First-principles data

Ti-Be compound TiBe12 (#139)
functional: RPBE
C33: 280 GPa
C44: 122 GPa
C66: 111 GPa

diamond (C)
functional: r2SCANh
compression modulus: 462 GPa
experiment: bulk modulus 442 GPa (diamond, isothermal)

Ba3Tb2P4S16 (#60)
functional: optB86b-vdW
V/N: 24.6 Å^3/atom
experiment: volume 24.74 Å³/atom (293 K, diffraction)

SmCrO3 (Pnma)
functional: DFT (LDA)
remark: 4f moments left out
Cr spin magnetic moment ms: 2.08 Bohr magnetons